| Crystal | Symmetry | System | Method | Remark | Result | observed |
|---|---|---|---|---|---|---|
| NbRu2Al | Fm-3m | - | LAK | - | volume 15.0 Å³ per atom | volume = 14.43 Å³/atom (diffraction) |
| monoclinic NiPd₂HfSi₄ | #6 | - | LAK | doubtful: it includes the strain energy of another functional's geometry | formation energy -0.21 eV per atom | - |
| V2SSe3 | P3m1 | on the lattice of Mo2SSe3 | PBE+D3(BJ) | - | net magnetic moment 0.29 μB per atom | - |
| HfMo2CN2 | P3m1 | - | PET-OMat-S (machine-learned potential) | - | formation energy -0.56 eV per atom | - |
| orthorhombic FeMgF₄ | #65 | uniaxial [001] strain of -2.25%, laterally clamped | B3LYP | - | net magnetic moment 0.67 μB per atom | - |
| orthorhombic Ti₂ZrN₃ | #71 | +1% (001) biaxial strain, out-of-plane dimension fixed | r²SCAN | - | mean distance to the nearest neighbour 2.152 Å; shortest distance from Zr to its first shell of neighbours 2.213 Å; longest distance from Zr to its first shell of neighbours 2.246 Å | - |
| tetragonal W₃TaSi₈ | #139 | uniaxial [001] strain of +3%, laterally clamped | MACE-MPA-0 (machine-learned potential) | - | energy relative to the unstrained cell 23.32 meV/atom; uniaxial stress, positive in tension 17.25 GPa | - |
| orthorhombic ordered Zr₀.₅Ti₀.₅O₂ | #65 | uniaxial [001] strain of +0.75% | rigid-ion Morse (force field) | - | lowest optical phonon at the zone centre (negative if imaginary) 179.9 cm⁻¹ | - |
| orthorhombic FeCo | #65 | - | EAM (force field) | - | volume 11.4 Å³ per atom | FeCo (Pm-3m): volume = 11.66 Å³/atom (diffraction) |
| trigonal Pt₃ReSSe₇ | #156 | - | PET-OMat-S (machine-learned potential) | doubtful: it includes the strain energy of another functional's geometry | formation energy -0.28 eV per atom | - |
| monoclinic MoTi₂GeSi₅ | #8 | - | GGA-PBEsol | - | formation energy -0.49 eV per atom | - |
| orthorhombic CrLuO₃ | #62 | P = 6 GPa | GGA-PBEsol | not the ground state | largest spin moment on one atom 2.282 μB | CrLuO3 (orthorhombic perovskite (GdFeO3 type), Pnma) at ambient pressure: ordered moment = 2.76 μB (for Cr, 1.5 K, neutron powder diffraction) |
| HfZrTi2O8 | C222 | +3% uniaxial strain along [010] | GGA-PBE | - | volume 13.2 Å³ per atom | - |
| InN | F-43m | - | r²SCAN | - | volume 15.7 Å³ per atom | InN (P63mc): volume = 15.39 Å³/atom (diffraction) |
| Sc2BiAlO6 | R3 | - | r²SCAN | doubtful: it includes the strain energy of another functional's geometry | formation energy -2.98 eV per atom | - |
| 2H-WTe₂ | #194 | - | rVV10 | - | volume 26.8 Å³ per atom | - |
| orthorhombic TaScPb₂O₆ | #38 | - | r²SCAN | without LO-TO splitting | highest zone-center phonon frequency 750 cm⁻¹ | TaScPb2O6 (Fm-3m): highest zone-centre phonon = 830 cm⁻¹ (Raman scattering) |
| monoclinic TaAlO₄ | #12 | ε_biax = -3.6% in the (001) plane | GGA-PBEsol | - | mean electron effective mass 1.05 electron masses | - |
| trigonal GaInPAs | #156 | ε_biax = -1.2% in the (0001) plane | GGA-PBEsol | without LO-TO splitting | highest zone-center phonon frequency 321 cm⁻¹ | - |
| rhombohedral Bi₂NiSiO₆ | #146 | - | GGA-PBEsol | - | mean distance to the nearest neighbour 1.943 Å; lattice constant a 5.416 Å; lattice constant c 13.14 Å; mean distance from the Si site to its 6 nearest neighbours 1.819 Å | - |
| orthorhombic ordered Ta₀.₅Nb₀.₅N | #59 | P = 10 GPa | GGA-PBE | - | calculated band gap 0.00 eV | - |
| orthorhombic MnTaSi | #46 | - | GGA-PBE | - | formation energy -0.56 eV per atom | - |
| trigonal AlSbO₄ | #152 | ε_biax = +3% in the (0001) plane | PBE+D4 | - | calculated smallest direct gap 2.649 eV | - |
| MoS₂ | - | free-standing 2D crystal, uniaxial strain of +3% parallel to the shortest primitive vector, no Poisson relaxation | PET-OMat-S (machine-learned potential) | - | lowest optical phonon at the zone centre (negative if imaginary) 269.7 cm⁻¹ | - |